KNa₂Cu₃P₂ (R3̄m, no. 166), Ag substituting for Cu (AgCu), 1 in 12; hybrid DFT (HSE06); substitution energy: 0.28 eV
Y₄AsP₂Se (P2/m, no. 10), Te substituting for Se (TeSe), 1 in 4; hybrid DFT (HSE06); density of states within about 0.4 eV of the Fermi level: 0.203 states/eV per atom
VCo4Al5 (P4/mmm), (110) surface, 5.9 Å film; DFT (r2SCAN) (remark: doubtful); mean distance to the nearest neighbour: 2.439 Å; distance between the film's outermost nuclei: 4.098 Å; shortest distance between two atoms: 2.391 Å
Zr3Ta3Ir2 (R32); BEEF-vdW; volume: 18.5 Å³/atom
Cu₄CdHgSn₂Te₈ (Amm2, no. 38); DFT-PBEsol; density: 6.442 g/cm³; mean distance to the nearest neighbour: 2.615 Å; lattice constant a: 8.769 Å; lattice constant b: 8.759 Å; lattice constant c: 12.25 Å; mean distance from Cd to its 4 nearest neighbours: 2.805 Å
Ba₃Mg₂Cd₂Au₄ (Imm2, no. 44); DFT (LDA) (remark: doubtful: it includes the strain energy of another functional's geometry); energy of mixing from Ba3Mg4Au4 and Ba3Cd4Au4 in the Immm structure: -9.225 meV/atom
BaSrGe₂ (Pmc2₁, no. 26), Rb substituting for Ba (RbBa), 1 in 8; DFT (r2SCAN); lattice constant a: 4.216 Å; lattice constant b: 6.359 Å; lattice constant c: 9.220 Å; mean distance from the doped site to its 15 nearest neighbours: 3.811 Å; change in volume per atom: 0.415 %
BaHg₂ (Imma, no. 74), Zn substituting for Hg (ZnHg), 1 in 16; DFT-PBEsol; density of states within about 0.4 eV of the Fermi level: 0.698 states/eV per atom
Ba₂MgZn₃Si₄ (P4̄m2, no. 115), La substituting for Ba (LaBa), 1 in 8; BEEF-vdW; density of states within about 0.4 eV of the Fermi level: 0.240 states/eV per atom
HfNb₃In₂ (P1, no. 1); DFT (r2SCAN); density of states within about 0.4 eV of the Fermi level: 0.727 states/eV per atom; shear modulus (Hill average): 43.00 GPa; Young's modulus (Hill average): 116.8 GPa; Poisson's ratio (Hill average): 0.358; longitudinal speed of sound in a polycrystal: 4.481 km/s; transverse speed of sound in a polycrystal: 2.110 km/s
CoPdSb₂ (P3̄m1, no. 164), (101̄0) surface plane, 10.3 Å film; hybrid DFT (HSE06); density of states within about 0.2 eV of the Fermi level: 0.331 states/eV per atom
Sc₂IrO₆ (P4₂/mnm, no. 136), Sr substituting for Sc (SrSc), 1 in 8; hybrid DFT (HSE06); density of states within about 0.4 eV of the Fermi level: 0.318 states/eV per atom
InAl₂BN₄ (P4̄2m, no. 111); r2SCAN-L; calculated widest gap near the Fermi level: 2.298 eV; calculated gap between filled and empty levels: 2.298 eV
Sc4HfN5 (Immm), (010) surface, 6.7 Å film; r2SCAN+SOC; calculated band gap: 0.00 eV
Ta₃Mo₅ (I4/mmm, no. 139); DFT-PBEsol (remark: without LO-TO splitting); highest zone-center phonon: 256 cm-1
K₂NiF₆ (Fm3̄m, no. 225), neutral F-site vacancy (VF), 36-atom cell; DFT (LDA) (remark: doubtful); calculated widest gap near the Fermi level: 0.644 eV
FeCoPBr (Pmm2, no. 25), atomically thin sheet, 3 layers; rev-vdW-DF2; cleavage energy: 0.52 J/m2
BaTeSe₂ (C2/c, no. 15), (001) surface plane, 10.8 Å film; DFT (r2SCAN); calculated band gap: 0.97 eV
MgNi₃ (P6₃/mmc, no. 194), (0001) surface plane, 4.1 Å film; DFT-PBEsol; mean distance to the nearest neighbour: 2.413 Å; distance between the film's outermost nuclei: 2.888 Å; shortest distance between two atoms: 2.339 Å
Ra2LaOsO6 (Fm-3m), (110) surface, 12.2 Å film; TM (remark: not the ground state); work function: 2.87 eV
TiNb₃S₆ (P6₃22, no. 182); DFT-PBEsol; lattice constant a: 5.714 Å; lattice constant c: 12.33 Å [experimental value: a = 5.743, c = 12.416 Å (single crystal, single-crystal X-ray diffraction)]
TaAl2 (Pnma), Ti substituting for Ta, 1 in 8; DFT-PBEsol; density of states within about 0.4 eV of the Fermi level: 0.405 states/eV per atom
TaV₅W₆, (001)-oriented film, about 13 Å thick ({110} on the underlying cubic axes), with Hf for the outermost V; DFT (r2SCAN); density of states within about 0.2 eV of the Fermi level: 0.809 states/eV per atom
HgTl, (110)-oriented film, about 11 Å thick; hybrid DFT (HSE06) (remark: doubtful); work function: 3.75 eV
Ta₂Mo₂S₇Te (P3m1, no. 156), neutral Ta-on-Mo antisite (TaMo) (site 2 of 2), 36-atom cell; HSE06+D3(BJ); density of states within about 0.4 eV of the Fermi level: 0.365 states/eV per atom
chalcopyrite CuInS₂ (I4̄2d, no. 122), Cd substituting for Cu (CdCu), 25% Cd; DFT (r2SCAN); lattice constant a: 5.638 Å; lattice constant c: 11.38 Å; mean distance from the doped site to its 4 nearest neighbours: 2.547 Å; change in volume per atom: 6.627 %
NiSn (P6/mmm, no. 191), (101̄1) surface plane, 11.4 Å film; DFT-PBEsol; surface energy: 1.32 J/m2
SnAs (R3m), sheet, 3 layers; rMS-RPBEl; electron affinity: 4.27 eV
Ru₂CuAl₃, (010)-oriented film, about 12 Å thick ({110} on the underlying cubic axes); DFT (r2SCAN); density of states within about 0.2 eV of the Fermi level: 0.336 states/eV per atom
WPt2 (Cmcm); DFT (r2SCAN); lattice constant a: 8.317 Å; lattice constant b: 4.834 Å; lattice constant c: 4.539 Å; density: 20.89 g/cm³; mean distance to the nearest neighbour: 2.734 Å; shortest distance between two atoms: 2.733 Å
TiNb₂Mo (Fm3̄m, no. 225), (110) surface plane, 11.3 Å film; SG4 (remark: doubtful); density of states within about 0.2 eV of the Fermi level: 1.506 states/eV per atom
CsRbNp₂Cu₂S₆ (Amm2, no. 38); DFT-PBEsol; magnetic moment: 0.50 μB/atom